{"compound": "ordered Ta0.5Nb0.5N", "space_group": "P-3m1", "method": "MACE-MPA-0 (machine-learned potential)", "lowest optical phonon at the zone centre (negative if imaginary) [cm⁻¹]": 128.4}
{"compound": "ScAlB2N4", "space_group": "Pm", "method": "DFT-PBE", "mean electronic relative permittivity": 5.995, "long-wavelength refractive index (mean over directions)": 2.449}
{"compound": "MoC", "system": "(10-10)-oriented slab, ~8 Å thick, outermost C replaced by As", "method": "RPBE", "work function [eV]": 4.78}
{"compound": "BN", "space_group": "P-6m2", "system": "sheet, 2 layers", "method": "rev-vdW-DF2", "remark": "doubtful", "ionization potential [eV]": 6.04}
{"compound": "Sn2SiGeO8", "space_group": "Immm", "method": "DFT (LDA)", "computed band gap [eV]": 1.38}
{"compound": "ordered Cd0.5Zn0.5Se", "space_group": "P3m1", "system": "tellurium-for-selenium substitution (next to 3 Cd and 1 Zn), 1/18 substitution", "method": "PBE+D3(BJ)", "computed widest gap near the Fermi level [eV]": 0.544, "computed gap between filled and empty levels [eV]": 0.544, "measured": "undoped Cd0.5Zn0.5Se (alloy, F-43m): band gap = 2.1 eV (experimental value quoted from Adachi's 2009 compilation)"}
{"compound": "HfCoNiSi2", "space_group": "I-4m2", "system": "(100) surface, 5.6 Å film", "method": "vdW-DF-cx", "density of states within about 0.2 eV of the Fermi level [states/eV per atom]": 0.983, "largest spin moment on one atom [μB]": 0.001}
{"compound": "Ir2PdCuB2", "space_group": "Cc", "system": "neutral copper-on-boron antisite defect (next to 1 Cu, 4 Ir and 2 Pd), 24-atom simulation cell", "method": "DFT-PBE", "density of states within about 0.4 eV of the Fermi level [states/eV per atom]": 0.420}
{"compound": "In2GaAl3P6", "space_group": "P31m", "method": "MACE-MPA-0 (machine-learned potential)", "bulk modulus [GPa]": 84}
{"compound": "Ta2WSi6", "space_group": "C222", "system": "tin-for-silicon substitution (next to 9 Si, 2 Ta and 3 W), x_Sn = 16.7%", "method": "DFT-PBEsol", "density of states within about 0.4 eV of the Fermi level [states/eV per atom]": 0.274}
{"compound": "BiSbS3", "space_group": "Cm", "system": "two-dimensional crystal, 1L", "method": "PBE+D3(BJ)", "ionization potential [eV]": 5.88}
{"compound": "fcc Ir", "method": "DFT-PBEsol", "remark": "doubtful: the average over energy may be far from the value at the Fermi level itself, and can even change the other way", "density of states within about 0.4 eV of the Fermi level [states/eV per atom]": 0.862}
{"compound": "IrPtGeSi", "space_group": "P21/m", "method": "DFT (LDA)", "remark": "doubtful: it includes the strain energy of another functional's geometry", "energy of formation [eV per atom]": -0.59}
{"compound": "Ag3Sb", "space_group": "Pmmn", "method": "SCAN", "density of states within about 0.4 eV of the Fermi level [states/eV per atom]": 0.206}
{"compound": "Fe2Ni", "space_group": "P-3m1", "system": "(10-10) surface, 10.5 Å film", "method": "DFT-PBE", "density of states within about 0.2 eV of the Fermi level [states/eV per atom]": 1.066, "spin polarisation near the Fermi level [%]": -62.08, "largest spin moment on one atom [μB]": 2.819}
{"compound": "BiSb3Se3Te3", "space_group": "Cm", "method": "DFT (LDA)", "volume [Å³ per atom]": 28.8}